Computed values

formula, space group, system, measured, theory, remark, maximum zone-center phonon frequency (no LO-TO splitting) [cm-1]
α-NaMnO2, "C2/m, No. 12", -, -, MACE-MPA-0 (machine-learned potential), not the ground state; without LO-TO splitting, 527
SrPbHf2O6, P4/mmm, -, -, SevenNet-0 (machine-learned potential), without LO-TO splitting, 760
Ru-Fe compound RuFe, "R-3m, No. 166", -, -, PET-OMat-S (machine-learned potential), not the ground state; without LO-TO splitting, 207
HfZrI8, P2, -, -, SevenNet-0+D3(BJ) (machine-learned potential), without LO-TO splitting, 169
KMgAs, P4/nmm, -1.5% biaxial strain in the (100) plane, -, PW91, without LO-TO splitting, 316
scandium nitride (ScN), "P63mc, No. 186", constrained to the GaN lattice, "ScN (Fm-3m): highest zone-centre phonon = 340.7 cm⁻¹ (film, spectroscopic ellipsometry)", r2SCAN, without LO-TO splitting, 748
Ti2CO2, I-4m2, -, -, PBE, without LO-TO splitting, 734
Bi2RuAlO6, P4/mmm, -, -, PET-OMat-S (machine-learned potential), without LO-TO splitting, 667